{"compound": "Ti2ZnN", "space_group": "R-3m", "method": "r2SCAN meta-GGA", "volume [Å³ per atom]": 13}
{"compound": "AgAuBi2CuIn", "space_group": "Pmm2, No. 25", "system": "1 + 1 superlattice", "method": "PET-OMat-S (machine-learned potential)", "volume [Å³ per atom]": 25}
{"compound": "CoNiPd2Pt2", "space_group": "P21/m, No. 11", "system": "2 + 2 superlattice", "method": "PET-OMat-S (machine-learned potential)", "volume [Å³ per atom]": 14}
{"compound": "SbNbO4", "space_group": "Cmc21", "method": "HSE06 hybrid DFT", "volume [Å³ per atom]": 14, "experimental value": "SbNbO4 (Pna21): volume 13.47 Å³/atom (diffraction)"}
{"compound": "AsGeMgSb", "space_group": "I212121, No. 24", "system": "3 + 3 superlattice", "method": "HSE06 hybrid DFT", "volume [Å³ per atom]": 28}
{"compound": "Co2FeNi2Pt", "space_group": "Amm2, No. 38", "system": "1 + 1 superlattice", "method": "DFT (PBEsol)", "volume [Å³ per atom]": 11}
{"compound": "CuHg2BS4", "space_group": "I-4", "method": "mBEEF", "volume [Å³ per atom]": 19}
{"compound": "Mg2SSe", "space_group": "Pca21, No. 29", "system": "2 + 2 superlattice", "method": "B1WC", "volume [Å³ per atom]": 24}
{"compound": "Si3Sn", "space_group": "I-42d, No. 122", "method": "DFT (PBEsol)", "volume [Å³ per atom]": 23}
{"compound": "Na2SrSe2", "space_group": "P-3m1", "method": "PET-OMat-S (machine-learned potential)", "volume [Å³ per atom]": 28}
{"compound": "MoSe8WZr2", "space_group": "Pm, No. 6", "system": "1 + 1 superlattice", "method": "GFN1-xTB (tight binding)", "remark": "doubtful: it relaxed to a cell whose proportions differ from the given one's by over 8%", "volume [Å³ per atom]": 21}
{"compound": "TiCu2Al", "space_group": "P4/mmm", "method": "r2SCAN meta-GGA", "volume [Å³ per atom]": 14, "experimental value": "TiCu2Al (Fm-3m): volume 13.66 Å³/atom (diffraction)"}
{"compound": "VB", "space_group": "Pnma", "method": "DFT (PBEsol)", "volume [Å³ per atom]": 9, "experimental value": "VB (Cmcm): volume 9.43 Å³/atom (diffraction)"}
{"compound": "Nb3S", "space_group": "Pm-3n, No. 223", "method": "PET-OMAD-S (machine-learned potential)", "volume [Å³ per atom]": 16}
{"compound": "Fe3AlSiGe", "space_group": "Pmma", "system": "2 + 2 superlattice", "method": "PET-OMat-S (machine-learned potential)", "volume [Å³ per atom]": 11}
{"compound": "davemaoite (CaO3Si)", "space_group": "Pm-3m, No. 221", "method": "HSE06 hybrid DFT", "volume [Å³ per atom]": 9, "experimental value": "CaO3Si (P-1): volume 13.36 Å³/atom (diffraction)"}
{"compound": "CCo2", "space_group": "Pnnm, No. 58", "method": "DFT (PBEsol)", "volume [Å³ per atom]": 9, "experimental value": "volume 9.38 Å³/atom (diffraction)"}
{"compound": "AuCd-type NbPt", "method": "r2SCAN meta-GGA", "volume [Å³ per atom]": 16}
{"compound": "AlCrV2", "space_group": "P42/mmc, No. 131", "method": "PET-OMat-S (machine-learned potential)", "volume [Å³ per atom]": 13}
{"compound": "TaMoRh2", "space_group": "P4/mmm", "system": "3 + 3 superlattice", "method": "r2SCAN meta-GGA", "volume [Å³ per atom]": 15}
{"compound": "CuGaZr", "space_group": "P63/mmc, No. 194", "method": "r2SCAN+SOC", "volume [Å³ per atom]": 16}
{"compound": "Cs2Pb2AsP", "space_group": "R3m", "system": "2 + 2 superlattice", "method": "HSE06 hybrid DFT", "volume [Å³ per atom]": 37}
{"compound": "AgAuO2", "space_group": "P2/m, No. 10", "system": "1 + 1 superlattice", "method": "rev-vdW-DF2", "volume [Å³ per atom]": 15}
{"compound": "InNi2Pr", "space_group": "Pmma, No. 51", "method": "DFT (PBEsol)", "volume [Å³ per atom]": 18}